Simulation summary

## tetragonal Y2CdCu3 (P4mm)
DFT (r2SCAN) results
DOS within ~0.2 eV of E_F: 0.271 states/eV per atom
directionally averaged bare plasma frequency: 3.768 eV
intraband plasma frequency ω_p (E ∥ ab): 4.177 eV
Drude plasma energy ħω_p along the c axis: 2.774 eV
ρ × λ (directional average): 24.45 10⁻¹⁶ Ω m²
ρ_0λ within the basal plane: 20.47 10⁻¹⁶ Ω m²

## MoW3O6 (R3)
DFT (r2SCAN) results
volume: 10.5 Å^3/atom

## orthorhombic Sn2Sb3As3 (Fmm2)
DFT (r2SCAN) results
DOS within ~0.4 eV of E_F: 0.384 states/eV per atom
maximum zone-centre phonon frequency ω_max of the modelled cell: 181.8 cm^-1

## monoclinic MnPd2 (C2/m)
r²SCAN+rVV10 results
remark: not the ground state
net magnetization: 1.56 μB per atom

## cubic Mg3NF3 (Pm-3m)
PET-OMAD-S (machine-learned potential) results
B_0: 113 GPa

## orthorhombic CsRbLi4As2 (Pmm2)
hybrid DFT (HSE06) results
volume: 26.0 Å^3/atom

## rhombohedral Zr3N2 (R-3c)
DFT-PBEsol results
volume: 14.1 Å^3/atom

## Cu2GeS2Te (Imm2)
SevenNet-l3i5 (machine-learned potential) results
wavenumber of the lowest-lying optical phonon at the Brillouin zone centre (negative if imaginary): 64.10 cm^-1

## tetragonal CrNi5 (P4/mmm)
AM05 results
remark: doubtful: it includes the strain energy of another functional's geometry
formation energy: 0.01 eV/atom

## Cu2In (Cmcm), at 2 GPa
HISS results
DOS within ~0.2 eV of E_F: 0.185 states/eV per atom

## Zr2S3Te (Pm)
HSE06+D3(BJ) results
computed E_g: 0.20 eV

## Hf2Ta3Pt (R-3m)
HSEsol results
wavenumber of the lowest-lying optical phonon at the Brillouin zone centre (negative if imaginary): 84.95 cm^-1

## tetragonal TiMoRu3Co3 (P-4m2)
DFT (LDA) results
DOS within ~0.2 eV of E_F: 1.059 states/eV per atom

## hexagonal WVS2Se2 (P-6m2)
r²SCAN+D3(BJ) results
formation energy: -0.90 eV/atom

## hexagonal CoPd5 (P-62m)
SCAN+rVV10 results
DOS within ~0.2 eV of E_F: 1.026 states/eV per atom
spin polarization near E_F: -70.58 %
largest local spin magnetic moment μ_spin: 2.383 μB

## LiF
TASK results
computed E_g: 13.44 eV
experiment: band gap 13.6 eV (NaCl structure)

## rhombohedral Ga2Al3As4Sb (R3m)
DFT (r2SCAN) results
CBM effective mass: 0.09 m₀

## 2H-GaP, +2.4% isotropic strain within the (10-10) plane
DFT-PBEsol results
volume: 20.8 Å^3/atom
experiment: unstrained GaP (F-43m): volume 20.24 Å³/atom (diffraction)

## monoclinic Mg2Sb2S4BrCl (Cm)
hybrid DFT (HSE06) results
computed E_g: 2.63 eV

## cubic HfFe5 (F-43m)
OFR2 results
net magnetization: 1.84 μB per atom

## tetragonal Y2Ga (I4/mcm)
DFT (r2SCAN) results
bulk resistivity × MFP, c direction: 12.85 10⁻¹⁶ Ω m²

## orthorhombic CsBrF2 (Pnnm), under biaxial strain of +1.5% in the (010) plane, other dimensions fixed
DFT (r2SCAN) results
computed minimum direct band gap: 4.021 eV

## rhombohedral Ca2AuZn3 (R-3m)
DFT-PBEsol results
bulk resistivity at room temperature: 14.1 μΩ cm

## monoclinic Ca2HfZrSb2P2 (P2/m)
PET-MAD-S 1.6 (machine-learned potential) results
B_0: 68 GPa

## Rb2PdF3Cl (Amm2), +2.25% shear strain between [001] and [010]
SevenNet-l3i5 (machine-learned potential) results
elastic strain energy: 0.452 meV per atom
σ_shear: 0.262 GPa

## rhombohedral Ag2TlBiCl6 (R3), +1% isotropic strain within the (0001) plane
DFT (r2SCAN) results
elastic strain energy: 0.470 meV per atom
avg. in-plane stress (+ = tension): 0.265 GPa

## tetragonal SnGeSi6 (P-42m), -1.2% isotropic strain within the (001) plane
r²SCANh results
computed minimum direct band gap: 0.608 eV

## rhombohedral ZnCN2 (R-3m)
OFR2 results
remark: doubtful
orientationally averaged effective hole mass (harmonic average): 0.848 m₀

## Co2RhNi3Mg6 (Immm), -1% biaxial strain in the (001) plane
PET-MAD-S 1.6 (machine-learned potential) results
volume: 13.4 Å^3/atom

## Sb2Se2Te (R3m), +2.4% uniaxial strain along [1-100]
r²SCAN+D3(BJ) results
remark: without LO-TO splitting
highest-frequency Γ mode without LO–TO splitting: 192 cm^-1

## cubic MnAl (Pm-3m), +2% isotropic strain within the (111) plane
DFT (LDA) results
remark: without LO-TO splitting
highest-frequency Γ mode without LO–TO splitting: 364 cm^-1

## ZrTi4C5 (I4/m)
GFN1-xTB (tight binding) results
volume: 10.2 Å^3/atom